First-principles data

BaAg₂HfSe₄ (I222)
functional: r2SCAN
cell volume per atom: 28.4 Å^3/atom

Ag₂SiSe₃ (Cmc2₁)
functional: HSE06
cell volume per atom: 25.1 Å^3/atom

LaSF (P-6m2)
functional: r2SCAN
cell volume per atom: 19.9 Å^3/atom
measured: LaSF (P4/nmm): volume = 18.96 Å³/atom (diffraction)

ScZrIn (P6₃/mmc)
functional: PET-OMat-S (machine-learned potential)
cell volume per atom: 22.7 Å^3/atom

ErAu₄ (I4/m)
functional: r2SCAN
cell volume per atom: 19.0 Å^3/atom

Cd₂Zn₂S₃Te (P3m1)
functional: MACE-MPA-0 (machine-learned potential)
cell volume per atom: 25.6 Å^3/atom

GaS (I4/mcm)
functional: r2SCAN
cell volume per atom: 21.2 Å^3/atom
measured: GaS (P63/mmc): volume = 21.57 Å³/atom (diffraction)

Mg₂La₃In₄ (C2/m)
functional: r2SCAN
cell volume per atom: 28.8 Å^3/atom

ZnSnS₃ (R3̄)
functional: r2SCAN+D3(BJ)
cell volume per atom: 21.2 Å^3/atom

Zn2CdS2Se (Cmc21)
functional: PBEsol
cell volume per atom: 21.9 Å^3/atom

RbLiWO₄ (I4̄)
functional: HSE06
cell volume per atom: 19.2 Å^3/atom

CaWO4 (P2/c)
functional: PBEsol
cell volume per atom: 12.7 Å^3/atom
measured: CaWO4 (I41/a): volume = 13.02 Å³/atom (298 K, diffraction)